Hg3 Pb1 Rb6 Sn2 (space group Cmcm, no. 63) | r2SCAN+rVV10 | average volume per atom: 38.8 Å³ per atom
F8 Hf1 Pb1 (space group I-4m2, no. 119) | r²SCAN | average volume per atom: 12.5 Å³ per atom
Ba2 N5 P1 W1 (space group Pmc21, no. 26) | r²SCAN | average volume per atom: 18.2 Å³ per atom
Y3Al5O12 (yttrium aluminum garnet) (space group Pm, no. 6) | r²SCAN | average volume per atom: 10.0 Å³ per atom [experimental value: Y3Al5O12 (Ia-3d): volume 10.82 Å³/atom (296 K, diffraction)]
Mg1 O6 Sb1 Ta1 (space group Pmn21, no. 31) | r2SCAN+rVV10 | average volume per atom: 11.2 Å³ per atom
NiV11O18 (space group P1) | HSE06 | average volume per atom: 10.0 Å³ per atom
Ge1 Li1 Mn2 (space group Fm-3m, no. 225) | r²SCAN | average volume per atom: 14.0 Å³ per atom
Cu2 O3 Sr1 (space group I41/amd, no. 141) | r²SCAN | average volume per atom: 13.4 Å³ per atom